Computed values

Al₃InN₃P in Pm; PET-OMAD-S (machine-learned potential); bulk modulus B0: 136 GPa
HfTiO4 in P2/c; r²SCAN; bulk modulus B0: 200 GPa [experiment: HfTiO4 (columbite-type (alpha-PbO2), disordered cations, Pbcn): bulk modulus 147 GPa (ceramic, 300 K, high-pressure x-ray diffraction)]
ZnPbRb₂F₆ in Fm3̄m; PET-MAD-S 1.6 (machine-learned potential); bulk modulus B0: 59 GPa
YRbTe₂ in R3̄m; PBEsol; bulk modulus B0: 30 GPa
AuPtRhTi in Pmmm; PET-OMAD-S (machine-learned potential); bulk modulus B0: 222 GPa
Ga7As2Sb5 in R3m; PBEsol; bulk modulus B0: 55 GPa
Al5PN2Sb2 in Imm2; PET-OMat-S (machine-learned potential); bulk modulus B0: 85 GPa
Nb8Pd in I4/mmm; MACE-MPA-0 (machine-learned potential); bulk modulus B0: 178 GPa
Sn₂LaMg in P4/mmm; HSE06; bulk modulus B0: 56 GPa
GaIn in P6̄m2; PBEsol; bulk modulus B0: 48 GPa
YNi2Ga in R-3m; SevenNet-l3i5 (machine-learned potential); bulk modulus B0: 100 GPa
AuNiNb₆ in Pm3̄; SevenNet-l3i5 (machine-learned potential); bulk modulus B0: 190 GPa